Simulation summary

[DFT-r2SCAN] Cu2BaGeO4 (P-3m1): magnetic moment = 0.1 μB/atom
[rev-vdW-DF2] ordered Sn0.25Si0.25Ge0.5 (P3m1): density of states within about 0.2 eV of the Fermi level = 0.059 states/eV per atom
[LAK] WNbSi2 (Pmc21) (remark: doubtful: it includes the strain energy of another functional's geometry): formation energy = -0.2 eV/atom
[AM05] lonsdaleite-type Sn: volume = 36 Å³/atom [measured: Sn (I41/amd): volume = 27.06 Å³/atom (298 K, diffraction)]
[PBE0] In4O4SeS (P-6m2), -1% biaxial strain in the (0001) plane: theoretical smallest direct gap = 0.630 eV
[DFT (LDA)] NiAs-type CrSb, no spin: density of states within about 0.4 eV of the Fermi level = 1.234 states/eV per atom
[DFT-PBEsol] FeSe (P63/mmc), no spin: density of states within about 0.4 eV of the Fermi level = 1.143 states/eV per atom, energy relative to the ferromagnetic start = 36.31 meV per Fe atom
[DFT-HSE06] Ba2ScTaO6 (Pmm2): theoretical smallest direct gap = 2.887 eV [measured: Ba2ScTaO6 (Fm-3m): band gap = 4.66 eV (powder, diffuse reflectance)]
[DFT-PBE] ordered AlP0.5Sb0.5 (R3m), +2% biaxial strain in the (0001) plane: lowest optical phonon at the zone centre (negative if imaginary) = 76.18 cm⁻¹
[PET-OMat-S (machine-learned potential)] NbW2MoSi8 (Cmmm), +1.5% biaxial strain in the (100) plane: energy relative to the unstrained cell = 9.779 meV/atom, mean in-plane stress, positive in tension = 7.181 GPa
[LAK] Li4H3O3I (P21/m), on the lattice of Li4H3O3Br: theoretical band gap = 5.1 eV
[DFT-PBEsol] Ga2AlN3 (P3m1), +3% biaxial strain in the (0001) plane: energy relative to the unstrained cell = 26.44 meV/atom, mean in-plane stress, positive in tension = 12.27 GPa
[DFT-PBEsol] TiSO5 (Pnma), -2% uniaxial strain along [010]: energy relative to the unstrained cell = 2.512 meV/atom, uniaxial stress, positive in tension = -2.689 GPa
[PET-OMAD-S (machine-learned potential)] BiSbSe3 (Cc), +1% biaxial strain in the (100) plane (remark: doubtful: it relaxed to a cell whose proportions differ from the given one's by over 8%): volume = 27 Å³/atom
[PBE+U] MnNiB3O7 (Cmme): lattice constant a = 7.915 Å, lattice constant b = 11.74 Å, lattice constant c = 4.466 Å
[DFT-PBE] Y2Ga3N5 (Immm): volume = 12 Å³/atom
[PET-OMat-S (machine-learned potential)] ZrTiSiGe (Pmm2), -1.5% uniaxial strain along [100]: energy relative to the unstrained cell = -0.491 meV/atom, uniaxial stress, positive in tension = -0.278 GPa
[DFT-PBEsol] Sr2TiFeO6 (Fm-3m): formation energy = -2.7 eV/atom
[HSE06@PBE] LaY3O6 (R3), +2.4% biaxial strain in the (0001) plane, other dimensions held: theoretical band gap = 5.7 eV
[PET-OMat-S (machine-learned potential)] Co10NiCu (P3m1): volume = 11 Å³/atom
[DFT-PBE] Li2CrO3 (Cc): lattice constant a = 5.179 Å, lattice constant b = 8.445 Å, lattice constant c = 5.002 Å, density = 3.764 g/cm³, mean distance to the nearest neighbour = 1.955 Å, β of the conventional cell = 113.3 °
[vdW-DF] Rh2S3 (R-3c), at 6 GPa (remark: without LO-TO splitting): highest zone-center phonon = 424 cm-1
[DFT-PBEsol] SrBiCuSe3 (Cmcm): hole mass (harmonic mean over directions) = 1.274 m_e
[DFT-PBE] YAlSe3 (R3c): electron effective mass = 0.38 m_e